PrCrGe3 (P63/mmc): theory against experiment

Lattice constant a. Calculations give 6.179 Å with DFT-PBE. Experiment gives 6.142 Å (295 K, diffraction).

Volume. Calculations give 19.5 Å³/atom with DFT-r2SCAN and 19.01 Å³/atom with DFT-PBE. In the lab it is 18.63 Å³/atom (295 K, diffraction).

Lattice constant c. Calculations give 5.748 Å with DFT-PBE. In the lab it is 5.704 Å (single crystal, 295 K, single-crystal X-ray diffraction).